DFT results

[LDA] monoclinic TiVSiGe [Pm, #6], (010)-plane biaxial strain: +1.6%: calculated E_gap = 0.00 eV
[HSE06] trigonal ordered Ge0.25Si0.75O2 [P3m1, #156]: calculated E_gap = 6.59 eV
[HSE06] orthorhombic ordered Sn0.125Si0.375Ge0.5 [Amm2, #38], (010)-plane biaxial strain: -1.2%: calculated E_gap = 0.34 eV
[r²SCAN] monoclinic Sc4Al3N7 [Cm, #8]: calculated E_gap = 1.11 eV
[PBE] orthorhombic TiCoSi [Pnma, #62], uniaxially strained by +3% along [010], zero transverse strain: calculated E_gap = 0.00 eV
[HSE06@PBE] tetragonal BaAl2HfO6 [P4/mmm, #123]: calculated E_gap = 3.84 eV
[PBE] orthorhombic TiWO5 [Pmn21, #31], (100)-plane biaxial strain: -1.5%: calculated E_gap = 0.75 eV
[HSE06] rhombohedral ordered AlP0.2As0.8 [R3m, #160]: calculated E_gap = 2.07 eV
[HSE06@PBE] rhombohedral ZnSnO3 [R32, #155]: calculated E_gap = 2.83 eV [measured: ZnSnO3 (R-3): band gap 3.7 eV (powder, optical absorption)]
[GW (G₀W₀@PBEsol)] trigonal ordered Ge0.5Si0.5C [P3m1, #156], (0001)-plane biaxial strain: +2%: calculated E_gap = 2.47 eV
[PBE] tetragonal PbSnNb2O6 [P4/mmm, #123]: calculated E_gap = 0.00 eV
[PBE0] rhombohedral NaLiSbNbO6 [R3, #146]: calculated E_gap = 4.85 eV
[PBE] trigonal HfWVC3 [P-3m1, #164], at a pressure of 5 GPa: calculated E_gap = 0.00 eV
[AM05] FePd3Cu3Al [P-4m2]: calculated E_gap = 0.00 eV
[LDA+SOC] HfTiTaN3 [P3m1]: calculated E_gap = 0.00 eV
[PBE] monoclinic BiSbS3 [C2, #5], (100)-plane biaxial strain: +3.6%: calculated E_gap = 1.18 eV
[r2SCAN+rVV10] cubic MgLu2Ta [Fm-3m, #225]: calculated E_gap = 0.00 eV
[PBE] PbSi2N4 [Cc]: calculated E_gap = 0.74 eV
[LDA] tetragonal ordered Cd0.5Hg0.5Se [P-4m2, #115], under biaxial strain of -4.5% in the (001) plane, other dimensions fixed: calculated E_gap = 0.00 eV
[r2SCAN+D3(BJ)] tetragonal LiMgCl2 [P4/mmm, #123], at a pressure of 10 GPa: calculated E_gap = 0.00 eV
[LDA] monoclinic Hf2CoPtSi4 [Pm, #6], (001)-plane biaxial strain: +3%: calculated E_gap = 0.00 eV
[WC] trigonal YScAlN3 [P3m1, #156], uniaxially strained by +2.4% along [1-100], zero transverse strain: calculated E_gap = 0.23 eV
[rSCAN] orthorhombic ZrTi2NbSi8 [Pmm2, #25]: calculated E_gap = 0.00 eV
[LAK] Pb2OSe [P-4m2], on the lattice of Pb2OS (remark: doubtful: the gap is so narrow that the bands may be crossed or inverted): calculated E_gap = 0.11 eV
[GFN1-xTB (tight binding)] γ-CuBr [F-43m], +2% uniaxial strain along [111], other dimensions held: calculated E_gap = 2.16 eV [measured: unstrained CuBr (cubic, F-43m): band gap 2.94 eV (293 K)]
[LDA] CsGaS2-mC16: calculated E_gap = 2.70 eV
[HSEsol] TiVS4, two-dimensional structure: calculated E_gap = 0.00 eV
[HSE06@PBE] RbBe2BO3F2 [R32], -3% uniaxial strain along [0001], other dimensions held: calculated E_gap = 8.10 eV [measured: unstrained RbBe2BO3F2 (R32): optical gap 7.75 eV (UV absorption edge)]
[GW (G₀W₀@LDA)] zinc blende Si0.5Ge0.5: calculated E_gap = 0.98 eV [measured: Si0.5Ge0.5 (alloy, amorphous): optical gap 1.45 eV (film, hydrogenated a-Si,Ge:H, about 50 at.% Ge, glow discharge, Tauc plot)]
[LAK] tetragonal W7Nb [P-4m2, #115]: calculated E_gap = 0.00 eV
[HSE06@PBE] rhombohedral Sn3PO4F3 [R3, #146], (0001)-plane biaxial strain: +0.5%: calculated E_gap = 4.88 eV [measured: Sn3PO4F3 (R3): optical gap 4.31 eV (at room temperature, by diffuse reflectance, on a powder)]
[PBE] monoclinic ordered Sn0.375Ge0.625 [Pm, #6], under biaxial strain of +1% in the (001) plane, other dimensions fixed: calculated E_gap = 0.00 eV